Crystal, Symmetry, Theory, Remark, Result, expt.
RhPd3, "I4/mmm, no. 139", r2SCAN, -, largest local moment 1.32 μ_B; magnetization 0.51 T; absolute DOS spin polarization at E_F 45 %; energy of the lowest non-ferromagnetic order relative to the ferromagnetic state 114 meV per magnetic atom, -
Sr4V4O11, "R-3m, no. 166", r2SCAN, the magnetic order is undecided, largest local moment 1.58 μ_B; magnetization 0.00 T, -
Co2ZrAl, Fm-3m, r2SCAN, -, largest local moment 1.26 μ_B; magnetization 0.00 T; absolute DOS spin polarization at E_F 0.00 %; energy of the lowest non-ferromagnetic order relative to the ferromagnetic state -52 meV per magnetic atom, saturation moment per atom = 0.1975 μB
melilite Sr2CoGe2O7, -, r2SCAN+U, -, largest local moment 2.50 μ_B; magnetization 0.00 T; energy of the lowest non-ferromagnetic order relative to the ferromagnetic state -3 meV per magnetic atom, "ordered moment = 2.81 μB (for Co, 2.5 K, neutron powder diffraction), saturation moment per atom = 0.275 μB (in a saturating field, along c, 1.4 K, pulsed-field magnetization)"
CaLaMnNbO6, Pc, r2SCAN, -, largest local moment 4.11 μ_B; magnetization 0.00 T; energy of the lowest non-ferromagnetic order relative to the ferromagnetic state -12 meV per magnetic atom, -
Mn2AlB2 MAB phase, -, PBEsol, -, largest local moment 0.62 μ_B; magnetization 0.00 T; absolute DOS spin polarization at E_F 0.00 %; energy of the lowest non-ferromagnetic order relative to the ferromagnetic state -18 meV per magnetic atom, "ordered moment = 0.71 μB (for Mn, at 1.6 K, by neutron diffraction)"
Ba6In2O, "R-3, no. 148", r2SCAN, the magnetic order is undecided, largest local moment 0.02 μ_B; magnetization 0.03 T; absolute DOS spin polarization at E_F 8 %, -
Ba2Cu(AsO4)2, C2/m, r2SCAN, -, largest local moment 0.67 μ_B; magnetization 0.00 T; energy of the lowest non-ferromagnetic order relative to the ferromagnetic state -14 meV per magnetic atom, -
Zr4CuGa, "P4/mcc, no. 124", r2SCAN, the magnetic order is undecided, largest local moment 0.10 μ_B; magnetization 0.09 T; absolute DOS spin polarization at E_F 3 %; energy of the lowest non-ferromagnetic order relative to the ferromagnetic state 3 meV per magnetic atom, -
TaNi9Sb2, P4/mmm, r2SCAN, the magnetic order is undecided, largest local moment 0.38 μ_B; magnetization 0.00 T; absolute DOS spin polarization at E_F 0.00 %; energy of the lowest non-ferromagnetic order relative to the ferromagnetic state 0.0 meV per magnetic atom, -
CuZnW2O8, "P1, no. 1", r2SCAN, -, largest local moment 0.69 μ_B; magnetization 0.00 T; energy of the lowest non-ferromagnetic order relative to the ferromagnetic state -3 meV per magnetic atom, -
MnCo8, "I4/mmm, no. 139", r2SCAN+rVV10, -, largest local moment 3.43 μ_B; magnetization 2.11 T; absolute DOS spin polarization at E_F 53 %; energy of the lowest non-ferromagnetic order relative to the ferromagnetic state 88 meV per magnetic atom, -
Ba3Fe2O6, "I4/mmm, no. 139", r2SCAN+U, -, largest local moment 3.72 μ_B; magnetization 0.00 T; energy of the lowest non-ferromagnetic order relative to the ferromagnetic state -168 meV per magnetic atom, -
MgMnTi2O6, "R3, no. 146", r2SCAN, -, largest local moment 4.05 μ_B; magnetization 0.00 T; energy of the lowest non-ferromagnetic order relative to the ferromagnetic state -6 meV per magnetic atom, -
BaCo3(P2O7)2, "P2_1/c, no. 14", r2SCAN+U, -, largest local moment 2.64 μ_B; magnetization 0.00 T; energy of the lowest non-ferromagnetic order relative to the ferromagnetic state -2 meV per magnetic atom, -
Heusler Co2FeGe, -, r2SCAN, -, largest local moment 3.12 μ_B; magnetization 1.51 T; absolute DOS spin polarization at E_F 100 %; energy of the lowest non-ferromagnetic order relative to the ferromagnetic state 179 meV per magnetic atom, "saturation moment per atom = 1.498 μB (polycrystal, saturation magnetization)"